Calculated properties

monoclinic Ba$_{2}$Hg$_{4}$Si$_{3}$GeO$_{14}$ [Pm] by DFT-PBEsol => volume per atom 15.1 Å³ per atom
tetragonal RbCuGe$_{2}$ [P4$_{2}$/mmc] by rSCAN => volume per atom 44.2 Å³ per atom
tetragonal HgF$_{2}$ [P4$_{2}$/mnm] by DFT-PBEsol => volume per atom 16.7 Å³ per atom [observed: HgF2 (Fm-3m): volume 14.17 Å³/atom (diffraction)]
monoclinic CaSbO$_{3}$ [C2/m] by DFT-PBEsol => volume per atom 13.5 Å³ per atom
monoclinic C$_{4}$H$_{12}$Ag$_{2}$N$_{4}$O$_{8}$Pt [P2$_{1}$/c] by rVV10 => volume per atom 10.3 Å³ per atom [observed: volume 10.39 Å³/atom (120 K, diffraction)]
cubic Zr$_{3}$GaC [Pm$\bar{3}$m] by TPSS => volume per atom 18.1 Å³ per atom
tetragonal C$_{8}$H$_{32}$N$_{4}$O$_{16}$P$_{4}$ [I$\bar{4}$], at 4 GPa by r²SCAN+D3(BJ) => volume per atom 7.5 Å³ per atom
CaY2GaO [P4/mmm] by MACE-MPA-0 (machine-learned potential) => volume per atom 21.2 Å³ per atom
Cr3Si-type Mo$_{3}$Sn by DFT (r2SCAN) => volume per atom 16.6 Å³ per atom
cubic NpZn$_{3}$ [Pm$\bar{3}$m] by DFT-PBEsol (remark: not the ground state) => volume per atom 18.6 Å³ per atom
tetragonal Ti$_{6}$TlInN$_{2}$ [P4/mmm] by DFT-PBEsol => volume per atom 14.3 Å³ per atom
trigonal ordered SnS$_{1.2}$Te$_{0.8}$ [P3m1] by r²SCAN+D3(BJ) => volume per atom 26.6 Å³ per atom
SrMg6Al2 [P4/mmm], +1.5% biaxial strain in the (001) plane by DFT-PBEsol => volume per atom 24.3 Å³ per atom
rhombohedral BaTiO$_{3}$ [R3m] by DFT (r2SCAN) => volume per atom 13.0 Å³ per atom [observed: volume 12.84 Å³/atom (diffraction)]
Cr4InGa [P4/nmm] by PET-OMat-S (machine-learned potential) => volume per atom 13.7 Å³ per atom
orthorhombic Mn$_{5}$FeC$_{2}$ [Pmn2$_{1}$] by SevenNet-l3i5 (machine-learned potential) => volume per atom 9.2 Å³ per atom
tetragonal In$_{2}$Ga$_{3}$As$_{4}$Sb [I$\bar{4}$m2] by DFT (r2SCAN) => volume per atom 26.2 Å³ per atom
Au2In [Pnma] by DFT (r2SCAN) => volume per atom 19.6 Å³ per atom
trigonal ZnPbTeO$_{6}$ [P312] by PET-OMat-S (machine-learned potential) => volume per atom 12.6 Å³ per atom
SmNiRuGe2 [I-4m2], at 3 GPa by hybrid DFT (HSE06) => volume per atom 17.4 Å³ per atom
orthorhombic Si$_{2}$CGe [Pmc2$_{1}$], -1% biaxial strain parallel to (100) by GFN1-xTB (tight binding) => volume per atom 16.0 Å³ per atom
Fe10CoPd [C2/m], +2% uniaxial strain along [010] by PET-OMat-S (machine-learned potential) => volume per atom 12.1 Å³ per atom
trigonal Ga$_{3}$AlPAs$_{3}$ [P3m1] by CHGNet 0.3.0 (machine-learned potential) => volume per atom 22.9 Å³ per atom
orthorhombic Pd$_{5}$Al [Cmmm] by EAM (force field) => volume per atom 15.0 Å³ per atom
K2ZrTaN6 [P4/mmm], P4/mmm order with 67% unlike pairs by PET-MAD-S 1.6 (machine-learned potential) => volume per atom 14.9 Å³ per atom
KCuZnO2 [C2/m] by DFT-PBEsol => volume per atom 15.1 Å³ per atom
tetragonal Ti$_{4}$O$_{5}$ [I4/m] by SevenNet-0 (machine-learned potential) => volume per atom 10.2 Å³ per atom
monoclinic ordered Mg$_{0.5}$Hg$_{0.5}$S [Cm], -2% biaxial strain parallel to (001) by hybrid DFT (HSE06) => volume per atom 23.9 Å³ per atom
tetragonal Sc$_{2}$Hf$_{5}$ZrN$_{8}$ [I4/mmm], -2% biaxial strain parallel to (110) by MACE-MPA-0 (machine-learned potential) => volume per atom 11.3 Å³ per atom
rhombohedral ordered ScAs$_{0.5}$Sb$_{0.5}$ [R$\bar{3}$m] by DFT (r2SCAN) => volume per atom 23.0 Å³ per atom
hexagonal SrNiPdSi [P6$_{3}$mc] by SOGGA => volume per atom 19.2 Å³ per atom
trigonal BiV$_{2}$F$_{9}$ [P321] by DFT-PBEsol => volume per atom 14.6 Å³ per atom